First-principles data

- tetragonal Ba2ZrSnO6 (I4/m, no. 87): SCAN theoretical bandgap energy 4.76 eV [measured: BaZr0.5Sn0.5O3 (alloy, Pm-3m): band gap = 4.2 eV (UV-vis diffuse reflectance at room temperature)]
- Ir2CoPtAl4 (Cmmm): LDA theoretical bandgap energy 0.00 eV
- SiC (P63/mmc): rev-vdW-DF2 theoretical bandgap energy 0.73 eV [measured: SiC (4H, P63mc): band gap = 3.23 eV (300 K)]
- Rh2Ni3Al10 (P4/mmm), +4.5% biaxial strain in the (001) plane, other dimensions held: GGA-PBE theoretical bandgap energy 0.00 eV